Task: estimate the MACE-MPA-0 (machine-learned potential) result for TiHf₂C₂N (I4mm) (-3% uniaxial strain along [110]).
Answer: volume per atom 11 Å^3/atom

Q: What does CHGNet 0.3.0 (machine-learned potential) give for rock-salt AlN?
A: The volume per atom is 8 Å^3/atom.
In experiments on AlN (P63mc), the volume is 10.43 Å³/atom (diffraction).

Q: What does PBE give for Co4GeSi3 (R3) (at 1.5 GPa)?
A: The volume per atom is 11 Å^3/atom.

Task: estimate the r2SCAN result for In₂AlAs₃ (indium aluminum arsenide) (P3m1).
Answer: volume per atom 27 Å^3/atom

Q: What does PBE give for MnZn₅O₆ (manganese zinc oxide) (P3m1) (+3% uniaxial strain along [11-20])?
A: The volume per atom is 13 Å^3/atom.

Task: estimate the PBE result for La₅Si₃ (lanthanum silicide) (I4/mcm).
Answer: volume per atom 28 Å^3/atom
Measurements on it find a volume of 28.05 Å³/atom (diffraction).

Q: What does PBE give for ordered Hg₀.₅Zn₀.₅Se₀.₅Te₀.₅ (R3m)?
A: The volume per atom is 30 Å^3/atom.

Q: What does PBE give for Zn₂As₂O₇ (C2/m)?
A: The volume per atom is 13 Å^3/atom.
As measured, Zn2As2O7 (C2/c) has a volume of 12.13 Å³/atom (240 K, diffraction).

Task: estimate the vdW-DF2 result for gamma-Ag₃SI.
Answer: volume per atom 26 Å^3/atom
Experiment gives Ag3SI (R3) a volume of 23.06 Å³/atom (diffraction).

Q: What does PBEsol give for ordered Ta₀.₄Nb₀.₆N (R3̄m) (at 20 GPa)?
A: The volume per atom is 10 Å^3/atom.

Task: estimate the PET-OMat-S (machine-learned potential) result for HfVO₄ (hafnium vanadium oxide) (Pc).
Answer: volume per atom 11 Å^3/atom

Q: What does PBE give for ordered W₀.₇₅Mo₀.₂₅Fe₂ (P3m1) (+1% biaxial strain in the (10-10) plane) (remark: doubtful)?
A: The volume per atom is 12 Å^3/atom.

Q: What does PBEsol give for ordered Hf₀.₂₅Zr₀.₅Ti₀.₂₅Se₂ (R3m) (at 4 GPa)?
A: The volume per atom is 20 Å^3/atom.

Task: estimate the SevenNet-0 (machine-learned potential) result for α-CsCl (Pm3̄m) (+1% biaxial strain in the (111) plane).
Answer: volume per atom 38 Å^3/atom
In experiments on unstrained CsCl (Pm-3m), the volume is 35.04 Å³/atom (diffraction).

Q: What does PET-OMat-S (machine-learned potential) give for MgAl2CGe (P3m1)?
A: The volume per atom is 16 Å^3/atom.

Task: estimate the LDA result for δ′-LiAl₃.
Answer: volume per atom 16 Å^3/atom

Task: estimate the PBE result for ordered Cd₀.₅Zn₀.₅S₀.₅Se₀.₅ (P3m1).
Answer: volume per atom 25 Å^3/atom

Task: estimate the SevenNet-l3i5 (machine-learned potential) result for HfZrO4 (I-4m2).
Answer: volume per atom 15 Å^3/atom

Q: What does PBEsol give for BeSe (P63/mmc)?
A: The volume per atom is 14 Å^3/atom.

Q: What does SevenNet-l3i5 (machine-learned potential) give for ordered CuIn₀.₅Ga₀.₅S₂ (I4̄)?
A: The volume per atom is 20 Å^3/atom.

Task: estimate the r2SCAN result for Sc₂Al₂Sn intermetallic (P4/mbm).
Answer: volume per atom 21 Å^3/atom

Task: estimate the MACE-MPA-0 (machine-learned potential) result for ordered PbZr₀.₅Ti₀.₅O₃ (Amm2) (+3% biaxial strain in the (001) plane).
Answer: volume per atom 15 Å^3/atom

Task: estimate the MACE-MPA-0 (machine-learned potential) result for RbCaScN₂ (rubidium calcium scandium nitride) (P4̄m2).
Answer: volume per atom 24 Å^3/atom

Q: What does LDA give for GeSb2Se4 (I-4m2) (at 0.5 GPa)?
A: The volume per atom is 25 Å^3/atom.